Computed values

Sr3CaS4 [Cmmm] by r²SCAN => energy of formation -2.45 eV per atom
Zr$_4$NiCu [I422, #97] by r²SCAN => energy of formation -0.20 eV per atom
Mg$_2$CoV$_2$O$_8$ [Cmce, #64] by r2SCAN+U => energy of formation -2.49 eV per atom
Nb$_3$C$_2$ [C2/m, #12] by r2SCAN+rVV10 => energy of formation -0.65 eV per atom
HgZrS$_2$ [C2/m, #12] by r2SCAN+rVV10 => energy of formation -1.30 eV per atom
MgNiGe2O6 [R3] by r2SCAN+U => energy of formation -2.05 eV per atom
Sc$_4$PtZn$_3$ [Pmmm, #47] by r²SCAN => energy of formation -0.66 eV per atom
InSbTe$_3$ [P2/m, #10] by r2SCAN+rVV10 => energy of formation -0.26 eV per atom
Li$_4$BeCl$_6$ [Cc, #9] by r2SCAN+rVV10 => energy of formation -2.00 eV per atom
ordered Hg$_{0.5}$Cd$_{0.25}$Zn$_{0.25}$S [I$\bar{4}$2m, #121] by r2SCAN+rVV10 => energy of formation -0.53 eV per atom
Li$_2$Ba$_2$In [P4/mbm, #127] by r²SCAN => energy of formation -0.16 eV per atom
Ba$_2$LuBiO$_6$ [R$\bar{3}$, #148] by r2SCANh => energy of formation -2.67 eV per atom
ordered Cd$_{0.5}$Zn$_{0.5}$Te$_{0.25}$Se$_{0.75}$ [C2, #5] by r²SCAN => energy of formation -0.73 eV per atom
Ruddlesden-Popper Ba$_2$SnO$_4$ [I4/mmm, #139] by r²SCAN => energy of formation -2.61 eV per atom
InSe [I4/mmm, #139] by HSE06+D3 => energy of formation -0.58 eV per atom [experiment: InSe (R3m): formation enthalpy -118 kJ/mol (powder, 298 K, standard enthalpy from Barin's thermochemical tables)]
geikielite (MgTiO3) [R-3] by r2SCAN+rVV10 => energy of formation -3.29 eV per atom [experiment: formation enthalpy -3.26 eV/atom (298 K, Kubaschewski's thermochemical tables)]
CaTa$_2$O$_6$ [Pnma, #62] by r2SCANh => energy of formation -3.30 eV per atom
SiTe [Cmc2$_1$, #36] by r2SCAN+rVV10 => energy of formation -0.02 eV per atom
Cu2Sc2O5 [Pna21] by r2SCAN+U => energy of formation -2.53 eV per atom
La$_4$Al$_3$O$_{10}$ [I4/mmm, #139] by r2SCAN+rVV10 => energy of formation -3.60 eV per atom
HoFe2Ge2 [I4/mmm] by r²SCAN => energy of formation -0.48 eV per atom
otavite (CdCO$_3$) [R$\bar{3}$c, #167] by optB86b-vdW => energy of formation -1.46 eV per atom [experiment: formation enthalpy -750.6 kJ/mol, or -1.556 eV/atom]
Ti3P-type Ta$_3$Si by r²SCAN => energy of formation -0.48 eV per atom [experiment: formation enthalpy -37 kcal/mol, or -0.401 eV/atom (298 K)]
NaBaFe4As4 [Cmmm] by r²SCAN => energy of formation -0.50 eV per atom